DFT results

## Fe1 Ni1 (P6̄m2, #187)
PBE results
N(E) within ~0.2 eV of EF: 0.931 states/eV per atom
average band velocity magnitude at EF: 3.202 10⁵ m/s
spin polarization P close to the Fermi level: -39.21 %
maximum local spin moment: 2.317 Bohr magnetons
measured: Fe0.5Ni0.5 (alloy, Fm-3m): ordered moment = 2.54 μB (single crystal, for Fe, 300 K, disordered, neutron scattering)

## Fe1 Li1 O3 Sr1 (P2/m, #10), F_{O} (site 4 of 4), 16.7% F
WC results
N(E) within ~0.4 eV of EF: 0.339 states/eV per atom
spin polarization P close to the Fermi level: -92.46 %
net spin magnetization integrated over the cell: 5 Bohr magnetons
maximum local spin moment: 2.222 Bohr magnetons

## Zr2CN (R-3m), Se substituting for N, 1 in 7
r²SCAN results
N(E) within ~0.4 eV of EF: 0.258 states/eV per atom

## orthorhombic gadolinium scandium oxide
MACE-MPA-0 (machine-learned potential) results
mean atomic volume: 12.7 Å³ per atom
measured: volume = 12.47 Å³/atom (diffraction)

## (0001) praseodymium surface (P6₃/mmc, #194), 8.3 Å film
PBEsol results
remark: doubtful
magnetic moment per atom: 1.68 Bohr magnetons per atom

## (100) orthorhombic ruthenium diboride surface, 8.6 Å film
r²SCAN results
⟨dNN⟩: 1.884 Å
z_max − z_min of the slab's atomic positions: 6.997 Å
minimum interatomic distance: 1.707 Å

## Tl2ZnI2Cl2 (P21)
PBE results
remark: doubtful
directionally averaged hole effective mass (harmonic mean): 2.490 mₑ

## Al1 Zn1 (Pmma, #51)
LDA results
computed energy gap: 0.00 eV